{"formula": "ordered CaIn0.5Ga0.5N", "sg": "P4mm", "case": "at 3 GPa", "xc": "PET-OMat-S (machine-learned potential)", "remark": "without LO-TO splitting", "top zone-centre optical mode [cm^-1]": 684}
{"formula": "Ba1 O4 Pt1 Tl2", "sg": "I-4m2", "xc": "HSE03", "theoretical VBM–CBM gap [eV]": 0.00}
{"formula": "Sc2ZrZnCu2Al3", "sg": "Amm2", "xc": "PBEsol", "remark": "without LO-TO splitting", "top zone-centre optical mode [cm^-1]": 321}
{"formula": "Ba2ScAlO5", "sg": "Imma", "xc": "MACE-MPA-0 (machine-learned potential)", "B0 [GPa]": 106}
{"formula": "BaAs2Bi", "sg": "C2/m", "xc": "PBEsol", "B0 [GPa]": 32}
{"formula": "Ag3 Fr1 Rb2 Sb2", "sg": "R-3m", "xc": "PBEsol", "hole effective mass (harmonic mean over directions) [m₀]": 0.574, "Hill-averaged shear modulus GH [GPa]": 10.26, "Young's modulus (Voigt–Reuss–Hill average) [GPa]": 26.28, "stiffness matrix element C11 [GPa]": 32.51, "stiffness matrix element C12 [GPa]": 12.15}
{"formula": "O4 Sn3", "sg": "P21/c", "case": "+3.6% biaxial strain in the (100) plane", "xc": "LDA", "theoretical VBM–CBM gap [eV]": 1.86, "experiment": "O4 Sn3 (P21/c): band gap 2.61 eV (nanostructure, diffuse reflectance)"}
{"formula": "Au1 Ba2 P1", "sg": "R-3m", "xc": "HSE06", "me* [m₀]": 0.34}
{"formula": "Br1 Ca2 Cd1 I5", "sg": "Cm", "xc": "HSE06+D3(BJ)", "hole effective mass (harmonic mean over directions) [m₀]": 0.656, "Hill-averaged shear modulus GH [GPa]": 9.22, "Young's modulus (Voigt–Reuss–Hill average) [GPa]": 23.58, "highest Gamma-point phonon wavenumber of the calculated cell [cm^-1]": 223.2, "ΔE_mix vs. C2/m Ca2CdI6 and C2/m Ca2CdBr6 [meV per atom]": 2.895, "polycrystalline Poisson's ratio ν (Hill average)": 0.278}
{"formula": "CuPt-ordered GaAlAs2", "sg": "R3m", "case": "-0.75% biaxial strain in the (0001) plane", "xc": "evGW0@r²SCAN", "theoretical VBM–CBM gap [eV]": 1.96}
{"formula": "Ge1 O2", "sg": "I41/amd", "xc": "sX-LDA", "theoretical VBM–CBM gap [eV]": 4.29, "experiment": "Ge1 O2 (rutile, P42/mnm): band gap 4.68 eV"}
{"formula": "Au1 B4 Ba2 Pt2 Rh1", "sg": "C222", "xc": "PBEsol", "lowest q = 0 optical phonon frequency ν_opt (minus sign if imaginary) [cm^-1]": 50.74}
{"formula": "omega-Ta", "xc": "r2SCAN", "lowest q = 0 optical phonon frequency ν_opt (minus sign if imaginary) [cm^-1]": -100.0}
{"formula": "Hg1 Li2 S2 Se2 Si1", "sg": "C2", "xc": "rev-vdW-DF2", "me* [m₀]": 0.20}
{"formula": "O1 V1", "sg": "P4/nmm", "xc": "WC", "DOS near EF (about ±0.2 eV) [states/eV per atom]": 0.758, "average band velocity magnitude at EF [10⁵ m/s]": 3.444}
{"formula": "S4 Se6 Sn4 Ti1", "sg": "P3m1", "case": "+2.25% biaxial strain in the (0001) plane", "xc": "HSE06+D3(BJ)", "volume [Å³ per atom]": 23.3}
{"formula": "Li2InO2F", "sg": "P-3m1", "xc": "PBEsol", "enthalpy of formation [eV per atom]": -2.17}
{"formula": "D1a MoNi4", "xc": "PET-OMat-S (machine-learned potential)", "lowest q = 0 optical phonon frequency ν_opt (minus sign if imaginary) [cm^-1]": 194.5}
{"formula": "AlInN2", "sg": "P-4m2", "case": "+1% uniaxial strain along [100]", "xc": "PBEsol", "remark": "without LO-TO splitting", "top zone-centre optical mode [cm^-1]": 621}
{"formula": "Ca2CuO3", "sg": "Immm", "case": "-2% biaxial strain in the (100) plane", "xc": "r2SCAN", "longest Ca bond length in the first coordination shell [Å]": 2.480, "ε⊥ (normal to the (100) plane) [%]": 1.025}
{"formula": "Cl1 La1 Te1", "sg": "P4/nmm", "xc": "LC-ωPBE", "theoretical VBM–CBM gap [eV]": 5.66}
{"formula": "C1 Hf2 N2 Zr1", "sg": "P3m1", "xc": "OFR2", "theoretical VBM–CBM gap [eV]": 0.00}
{"formula": "Ag2 Ba1 Ge2", "sg": "I4/mmm", "xc": "PBEsol", "DOS near EF (about ±0.2 eV) [states/eV per atom]": 0.362}
{"formula": "C1 Ge3 Si2", "sg": "I-4m2", "xc": "LDA", "Debye temperature from elastic wave velocities [K]": 482.9}